Computed values

- Pb4Se7Sn3 (No. 12), Na(Pb) defect (site 2 of 2), substitution level 1/12: hybrid DFT (HSE06) calculated widest DOS gap near the Fermi level EF 0.355 eV, calculated ε(lowest unoccupied) − ε(highest occupied) 0.000 eV
- w-boron nitride (No. 186), Cl(N) defect, 4.17% Cl doping: DD-r2SCANH (remark: doubtful: the cell's symmetry or starting geometry may have kept it from a lower structure) calculated widest DOS gap near the Fermi level EF 4.708 eV, calculated ε(lowest unoccupied) − ε(highest occupied) 0.843 eV, net μ_spin per cell 2 Bohr magnetons, largest single-site spin moment (m_max) 0.163 Bohr magnetons [experiment: undoped BN (P63/mmc): optical gap = 5.96 eV (deep-UV photoluminescence)]
- Pt5S4Se6 (No. 164), Pt(i)⁰ defect, 60-atom supercell: HISS calculated widest DOS gap near the Fermi level EF 0.366 eV, calculated ε(lowest unoccupied) − ε(highest occupied) 0.366 eV
- AsGa2P (No. 1), Al(Ga) defect (site 3 of 4), in-plane biaxial strain of +2%, (010) orientation (pseudocubic {110}), 1-in-16 substitution: evGW@r2SCAN calculated widest DOS gap near the Fermi level EF 1.839 eV, calculated ε(lowest unoccupied) − ε(highest occupied) 1.839 eV [experiment: undoped AsGa2P (alloy, F-43m): band gap = 2.0 eV (300 K)]